## K1 La2 Nb1 O6 (#12)
HSE06 results
theoretical min. direct gap: 5.321 eV

## Cu1 La1 O2 (#194), biaxially strained by +1% in the (0001) plane
SCAN results
theoretical min. direct gap: 2.766 eV

## Ga5 P2 Sb3 (#119), at the lattice parameters of Al₅P₂Sb₃
HSE06 results
theoretical min. direct gap: 0.772 eV
experiment: GaP0.40Sb0.60 (alloy, zinc blende, F-43m): band gap 1.04 eV (film, 300 K, spectroscopic ellipsometry)

## At1 P1 Zn2 (#122)
N12-SX results
theoretical min. direct gap: 2.266 eV

## Cd2 Se1 Te3 Zn2 (#25)
TPSSh results
theoretical min. direct gap: 1.465 eV

## Be2 P4 Pb1 Si1 (#82), at the lattice parameters of Be₂GeSiP₄
HSE06 results
theoretical min. direct gap: 1.228 eV

## Be3 Hg1 Te4 (#215), biaxially strained by -1.5% in the (110) plane
GLLB-SC results
theoretical min. direct gap: 1.478 eV

## Ca3SrNb2O9 (P-3m1)
DD-RSH-CAM results
theoretical min. direct gap: 6.024 eV

## Cs₂AgBiCl₆ double perovskite, biaxially strained by -2.4% in the (001) plane
HSE06 results
theoretical min. direct gap: 3.747 eV

## InGa3Al2Sb6 (Cm)
r2SCAN results
theoretical min. direct gap: 0.476 eV

## Ge1 Sc2 Te4 (#166)
Hartree-Fock results
theoretical min. direct gap: 5.861 eV

## Ca1 Pb1 Sr2 Te4 (#10), +1.5% [001] uniaxial strain
PBEsol results
theoretical min. direct gap: 1.892 eV